DFT results

## Zr$_2$NiZnAl$_2$ (C2/m), (001)-plane biaxial strain: -1%
GGA-PBEsol results
electronic DOS in a window of about ±0.2 eV centered on the Fermi energy: 0.708 states/eV per atom
ΔE vs. the undeformed cell: 2.025 meV/atom
mean in-plane normal stress in the tension-positive convention: -2.057 GPa

## In$_4$GaP$_3$As$_2$ (R3m), (0001)-plane biaxial strain: +1.2%
GFN1-xTB (tight binding) results
cell volume per atom: 26 Å^3/atom

## GaTe, nanosheet
GGA-PBE results
mean NN distance: 2.587 Å
vertical distance between the top and bottom atoms: 5.023 Å
lattice parameter a: 4.130 Å
average nearest-neighbor distance at the 3-coordinate Te site: 2.705 Å

## Y$_2$Ga$_5$BN$_8$ (P3m1), external pressure of 9 GPa
PBE+D2 results
calculated energy band gap: 1.4 eV

## BeCd2PbSe4 (Pmm2)
PET-OMat-S (machine-learned potential) results
formation energy per atom: -0.6 eV per atom

## rocksalt LaP
PET-MAD-S 1.6 (machine-learned potential) results
cell volume per atom: 27 Å^3/atom
experiment: volume 27.34 Å³/atom (diffraction)

## CdMn$_2$ZnTe$_4$ (R3m)
GGA-PBE results
net spin moment: 1.2 μB per atom

## InGa3N4 (Cm), +1.5% biaxial strain in the (100) plane
GGA-PBE results
ΔE vs. the undeformed cell: 5.888 meV/atom
mean in-plane normal stress in the tension-positive convention: 4.708 GPa

## LiAlPb2O6 (Pmm2)
GGA-PBE results
remark: doubtful
electronic DOS in a window of about ±0.2 eV centered on the Fermi energy: 0.167 states/eV per atom

## Ta$_2$VCN$_2$ (P3m1)
GGA-PBEsol results
formation energy per atom: -1.0 eV per atom

## WMoS2Se2 (P-6m2), -4.5% biaxial strain in the (0001) plane, other dimensions held
PBE+D3(BJ) results
calculated energy band gap: 0.8 eV
experiment: WMoS2Se2 (alloy, P63/mmc): optical gap 1.74 eV (nanostructure, UV-Vis absorbance)

## RbCaBr3 (Pm-3m)
PBE+D3(BJ) results
calculated energy band gap: 4.2 eV

## Zr$_2$NbCN$_2$ (Imm2)
LAK results
cell volume per atom: 12 Å^3/atom

## fluorite-type CoSi$_2$, external pressure of 3 GPa
GGA-PBE results
lattice parameter a: 5.331 Å
mass per unit volume: 5.046 g/cm^3
mean NN distance: 2.308 Å
minimum first-shell distance around Si: 2.308 Å
maximum first-shell Si–neighbour separation r$_{max}$: 2.308 Å
volume strain ε$_V$: -1.601 %
experiment: CoSi2 (Fm-3m) at ambient pressure: density 4.9 g/cm³ (300 K); CoSi2 (fluorite, Fm-3m) at ambient pressure: a = 5.36 Å (298 K)

## Zn$_2$SnGeN$_4$ (Pc), under uniaxial strain of +0.75% in the [001] direction
DFT-LDA results
remark: doubtful: the differences between the cells may be largely numerical noise or rounding
directionally averaged hole effective mass (harmonic mean): 0.299 mₑ

## ZnO
PBE+D3(BJ) results
mass per unit volume: 5.564 g/cm^3
mean NN distance: 1.989 Å
lattice parameter a: 3.263 Å
unit-cell parameter c: 5.269 Å
d$_{min}$(Zn–any atom): 1.989 Å
experiment: density 5.68 g/cm³ (hexagonal (6mm), single crystal), a = 3.25, c = 5.21 Å

## Sr$_2$OTe (R-3m)
DFT-LDA results
cell volume per atom: 24 Å^3/atom

## MnFeTe$_2$ (P-3m1), (0001)-plane biaxial strain: -0.5%
GGA-PBEsol results
lattice parameter a: 4.050 Å
unit-cell parameter c: 5.234 Å
mass per unit volume: 8.176 g/cm^3
mean NN distance: 2.618 Å
minimum first-shell distance around Mn: 2.617 Å
maximum first-shell Mn–neighbour separation r$_{max}$: 2.743 Å

## Al6PAs3Sb2 (Cm), at 2 GPa
HSE06@PBE results
calculated energy band gap: 1.4 eV

## IrPtGeSi (Pm), (010)-plane biaxial strain: -0.5%
PET-OMat-S (machine-learned potential) results
cell volume per atom: 16 Å^3/atom

## NbWTe4 (#187), -2% isotropic strain within the (0001) plane
GGA-PBEsol results
calculated energy band gap: 0.0 eV

## Ca$_2$TiSnO$_6$ (Pmm2)
rigid-ion Morse (force field) results
remark: doubtful
cell volume per atom: 12 Å^3/atom

## MgCdZn$_2$S$_4$ (Cm)
GGA-PBEsol results
ε(0): 9

## SrNiSnH (P4/nmm), (100)-plane biaxial strain: +2.4%
PET-OMat-S (machine-learned potential) results
cell volume per atom: 21 Å^3/atom